Calculated properties

We ran PET-OMAD-S (machine-learned potential) on Li<sub>6</sub>SiMoO<sub>8</sub> (space group Pm, no. 6) (-1.5% equibiaxial strain in (001)) and found that its V/N is 10.3 Å³ per atom.

We ran DFT (PBEsol) on rock-salt magnesium sulfide (space group Fm-3m, no. 225) (+1% equibiaxial strain in (001)) and found that its crystal density is 2.655 g/cm3, its mean nearest-neighbour (NN) spacing is 2.576 angstrom, its shortest S nearest-neighbour distance is 2.576 angstrom, its maximum first-shell S–neighbour separation r<sub>max</sub> is 2.616 angstrom and its strain component in the direction normal to (001) is -0.530 %. As measured, unstrained MgS (Fm-3m) has a density of 2.68 g/cm³ (pycnometry).

We ran DFT (PBE) on Ti<sub>4</sub>NiAl<sub>11</sub> (space group P4mm, no. 99) and found that its total magnetic moment per atom is 0.05 μB per atom.

When Hf<sub>3</sub>GeO<sub>8</sub> (space group Cmmm, no. 65) (under 3 GPa pressure) is calculated with DFT (r2SCAN), the conduction-band effective mass is 0.76 m_0.

We ran DFT (PBE) on Pr2Fe15Ga2C3 (space group R-3m) and found that its V/N is 12.8 Å³ per atom.

We ran DFT (r2SCAN) on ordered PdSn<sub>0.5</sub>Ge<sub>0.5</sub> (space group Pmn2<sub>1</sub>, no. 31) (-2% uniaxial deformation along [100]) and found that its V/N is 17.7 Å³ per atom.

We ran DFT (LDA) on InGaAsSb (space group P3m1) (+3% shear strain between [0001] and [1-100]) and found that its lowest optical-branch frequency at the BZ center (negative for an imaginary mode) is 38.87 cm⁻¹.

We ran DFT (r2SCAN) on an ultrathin sheet of HfSnSe<sub>2</sub>Te<sub>2</sub> and found that its electronic DOS in a window of about ±0.2 eV centered on the Fermi energy is 0.243 states/eV per atom.

When strontium lanthanum gallate (SrLaGaO<sub>4</sub>) (space group I4mm, no. 107) (in the SrLaAlO<sub>4</sub> lattice) is calculated with MACE-MPA-0 (machine-learned potential) (remark: without LO-TO splitting), the top zone-centre optical mode is 691 cm⁻¹. As measured, unstrained SrLaGaO4 (alloy, I4/mmm) has a highest zone-centre phonon of 663.2 cm⁻¹ (300 K, infrared reflectance fit).

We ran Stillinger-Weber (force field) on ordered Cd<sub>0.6</sub>Hg<sub>0.4</sub>Te (space group R3m, no. 160) (remark: without LO-TO splitting) and found that its top zone-centre optical mode is 201 cm⁻¹.

We ran PBE+D4 on NaAgO (space group I4/mmm) and found that its formation energy per atom is -0.78 eV atom⁻¹.

We ran DFT (PBEsol) on Ge3N4 (space group I-43d) (-1.2% uniaxial strain along [110]) (remark: doubtful) and found that its orientationally averaged effective hole mass (harmonic average) is 1.483 m_0.

We ran PET-OMAD-S (machine-learned potential) on ordered Ga<sub>0.8</sub>Al<sub>0.2</sub>P<sub>0.4</sub>As<sub>0.6</sub> (space group R3m, no. 160) (+0.5% equibiaxial strain in (0001)) and found that its V/N is 21.9 Å³ per atom.

We ran DFT (PBE) on ordered Cd<sub>0.5</sub>Zn<sub>0.5</sub>Te (space group P-4m2, no. 115) and found that its a-axis lattice constant is 4.511 angstrom, its lattice parameter c is 6.440 angstrom, its crystal density is 5.487 g/cm3, its mean nearest-neighbour (NN) spacing is 2.736 angstrom, its shortest Zn nearest-neighbour distance is 2.699 angstrom and its maximum first-shell Zn–neighbour separation r<sub>max</sub> is 2.699 angstrom.

We ran SCAN on Ba2TiVO6 (space group P4/mmm) and found that its electronic DOS in a window of about ±0.2 eV centered on the Fermi energy is 0.188 states/eV per atom, its spin polarization around the Fermi energy is 99.95 % and its largest atomic spin magnetic moment is 1.028 Bohr magnetons.

When β-brass (CuZn) (space group Pm-3m) is calculated with DFT (PBE), the elastic stiffness constant C<sub>44</sub> is 85.91 GPa and the ν (Hill average) is 0.373. Measurements on CuZn (Pm-3m) find a C44 of 82 GPa (B2, single crystal, 298 K) and a Poisson's ratio of 0.356 (298 K, adiabatic, Hill average of single-crystal elastic constants, ultrasonic).

We ran DFT (PBEsol) on rhombohedral indium oxide (remark: doubtful) and found that its orientationally averaged effective hole mass (harmonic average) is 1.652 m_0.

We ran DFT (PBEsol) on MgZn<sub>2</sub>O<sub>3</sub> (space group P3m1, no. 156) (+2.4% equibiaxial strain in (0001)) and found that its a-axis lattice constant is 3.333 angstrom, its lattice parameter c is 15.07 angstrom, its crystal density is 4.653 g/cm3, its mean nearest-neighbour (NN) spacing is 1.991 angstrom, its shortest O nearest-neighbour distance is 1.981 angstrom and its maximum first-shell O–neighbour separation r<sub>max</sub> is 2.008 angstrom.

When Pb4SnSeTe4 (space group R3m) is calculated with revTPSS, the V/N is 32.6 Å³ per atom.

We ran PET-OMat-S (machine-learned potential) on Ta<sub>3</sub>Ge<sub>2</sub>Si<sub>4</sub> (space group C2, no. 5) (+1% uniaxial deformation along [100]) and found that its elastic strain energy is 1.400 meV/atom and its uniaxial tensile stress (negative in compression) is 2.803 GPa.

When Ni<sub>3</sub>In<sub>2</sub>Sb<sub>2</sub> (space group Cm, no. 8) (+1.5% equibiaxial strain in (010)) is calculated with PET-OMat-S (machine-learned potential), the elastic strain energy is 3.287 meV/atom and the mean in-plane stress (negative in compression) is 1.862 GPa.

When Pb2ZrTiO6 (space group P4/mmm) is calculated with DFT (PBE), the orientationally averaged effective hole mass (harmonic average) is 0.458 m_0.

When SnGeS2 (space group R-3m) is calculated with MACE-MPA-0 (machine-learned potential), the formation energy per atom is -0.29 eV atom⁻¹.

When Pt<sub>4</sub>Pd (space group R-3m, no. 166) (+1.6% equibiaxial strain in (0001)) is calculated with EAM (force field), the V/N is 15.1 Å³ per atom.

When Ta<sub>4</sub>VN<sub>5</sub> (space group I4/m, no. 87) is calculated with DFT (PBEsol), the total magnetic moment per atom is 0.13 μB per atom.

We ran PW91 on selenium (Se) (space group Pmc2<sub>1</sub>, no. 26) (under 4.5 GPa pressure) (remark: doubtful: it includes the strain energy of another functional's geometry) and found that its enthalpy with the C2/m phase taken as zero is 3.48 meV/atom.

When GeSi4C5 (space group R3m) (at 1.5 GPa) is calculated with rev-vdW-DF2, the V/N is 10.7 Å³ per atom.

When AgCd2CCl (space group P4/mmm) is calculated with DFT (PBE), the elastic stiffness constant C<sub>13</sub> is 54.52 GPa, the elastic stiffness constant C<sub>33</sub> is 119.5 GPa, the elastic stiffness constant C<sub>44</sub> is 17.05 GPa, the ν (Hill average) is 0.352, the longitudinal sound speed in the polycrystalline material is 3.942 km/s and the v<sub>t</sub> (polycrystal) is 1.883 km/s.

When Ag<sub>2</sub>CuAl (space group Pmm2, no. 25) is calculated with PET-MAD-S 1.6 (machine-learned potential), the lowest optical-branch frequency at the BZ center (negative for an imaginary mode) is 82.29 cm⁻¹.

We ran DFT (PBE) on GeZnO<sub>2</sub> (space group Cmmm, no. 65) (remark: doubtful) and found that its orientationally averaged effective hole mass (harmonic average) is 1.540 m_0.

We ran PBE+U on Ba<sub>2</sub>CuFe<sub>2</sub>O<sub>5</sub> (space group Immm, no. 71) and found that its formation energy per atom is -1.97 eV atom⁻¹.

We ran DFT (r2SCAN) on SnSi2O6 (space group C2) and found that its conduction-band effective mass is 0.60 m_0.